DFT results

Crystal	Space group	Case	observed	Theory	Remark	Result
cubic AlGa12Y4	Im-3m	-	-	r2SCAN	-	magnetization M 0.00 μ_B/atom
trigonal MnVP2	P-3m1	-	-	r2SCAN	-	magnetization M 0.00 μ_B/atom
cubic Nb4Sr3O12 (3 1 0) surface	Im-3	-	-	r2SCAN+rVV10	-	surface formation energy 1.54 J m-2
monoclinic TiZn7Cd24O32	Cm	-	-	r2SCAN	-	bulk modulus B0 112 GPa
triclinic In8Zn7CdP8S8	P1	-	-	HSE06	-	average volume per atom 23.4 A^3/atom
Sr4V4O11	R-3m	-	-	HSE06	-	theoretical bandgap energy 2.05 eV
PtIr7N16	P1	(010) surface	-	r2SCAN	-	surface formation energy 1.03 J m-2
rhombohedral Sc4Mg3O9	R3	-	-	HSE06	-	theoretical Eg^dir 6.03 eV
orthorhombic AgAsSe	Pnma	-	-	r2SCAN	-	ΔEf -0.09 eV atom⁻¹
La2Hf2O7	Cmc21	-	-	HSE06	-	magnetization M 0.00 μ_B/atom
ScNi2As2	P4/nmm	-	-	r2SCAN	-	calculated density 6.92 g/cm^3; formation energy with respect to competing phases 122 meV/atom; cohesive energy per atom 4.48 eV atom⁻¹; D(EF) 0.57 per eV per atom
BaZnIn	Pnma	-	-	r2SCAN	-	ΔEf -0.42 eV atom⁻¹
monoclinic GdK3F6	P21/c	-	-	PBEsol ΔSCF, scaled to measurement	-	estimated E_abs (Ce³⁺, lowest 4f→5d) 4.08 eV
orthorhombic ZnMn2N	Cmcm	-	-	r2SCAN	-	average volume per atom 11.7 A^3/atom
stibnite (antimony(III) sulfide)	-	-	volume = 24.25 Å³/atom (diffraction)	r2SCAN+rVV10	-	average volume per atom 24.7 A^3/atom
tetragonal Ga2ZnSiAs4 (1 0 2) surface	I-42m	-	-	RPBE	relaxed again to a volume 8% larger than its try's	RPBE-calculated hydrogen adsorption energy ΔE_H* -0.11 eV
rhombohedral BiIn2Te (10-17) surface	R-3m	-	-	r2SCAN+rVV10	-	surface formation energy 0.48 J m-2
tetragonal Li2VSiO5 (lithium vanadyl silicate)	P4/nmm	-	-	r2SCANh	-	theoretical Eg^dir 3.22 eV; calculated density 3.23 g/cm^3; formation energy with respect to competing phases -8 meV/atom
cubic MgO (magnesia)	Fm-3m	(1 0 0)-oriented surface	surface energy = 1.2 J/m² ((100) face, fracture energy, fracture experiments)	r2SCAN+rVV10	-	surface formation energy 1.27 J m-2
GeSb2Se4	R3m	-	-	HSE06+D3	-	ΔEf -0.24 eV atom⁻¹
orthorhombic IrRu2	Cmcm	-	-	r2SCAN+rVV10	-	ΔEf -0.06 eV atom⁻¹
tetragonal Ni2LuGe2 (0 0 1) surface	I4/mmm	nonmagnetic calculation	-	r2SCAN	-	surface formation energy 1.50 J m-2
In2MoO6	P42/mnm	-	-	HSE06	-	theoretical Eg^dir 2.33 eV; theoretical electronic band gap Eg with SOC included 2.33 eV
clinopyroxene NiCaGe2O6	-	-	-	HSE06	-	magnetization M 0.00 μ_B/atom
CaAgZn	C2/m	-	-	r2SCAN	-	bulk modulus B0 53 GPa
Ni	Fm-3m	no spin	-	r2SCAN+rVV10	-	ΔEf 0.12 eV atom⁻¹
orthorhombic InPbLiO4	Imma	-	-	r2SCAN+rVV10	-	calculated density 6.96 g/cm^3; formation energy with respect to competing phases 22 meV/atom; cohesive energy per atom 4.26 eV atom⁻¹
tetragonal Au2Ti	I4/mmm	nonmagnetic calculation	-	r2SCAN	-	calculated density 14.55 g/cm^3; cohesive energy per atom 4.31 eV atom⁻¹; D(EF) 0.708 per eV per atom
tetragonal AlHf2Si2	P4/mbm	-	-	r2SCAN+rVV10	-	area-weighted mean surface energy from the Wulff construction 1.61 J m-2; flatness of the equilibrium crystal habit 1; Wulff shape elongation 1.16; sphericity (Wulff construction) 0.95; E_form (5 nm NP) -0.383 eV atom⁻¹
half-Heusler MgLiP	-	-	-	evGW0 from r2SCAN	-	smallest direct gap from eigenvalue self-consistent GW0 3.96 eV
Hf3MnFe8	P3m1	-	-	r2SCAN	-	magnetization M 1.58 μ_B/atom
tetragonal ordered Mg0.5Hg0.5Te	I-42d	-	-	r2SCAN+rVV10	-	hydrogenic donor binding energy 11.1 meV; donor Bohr radius 50.7 Å; total (electronic + ionic) dielectric constant ε0 for screening of a point charge 12.8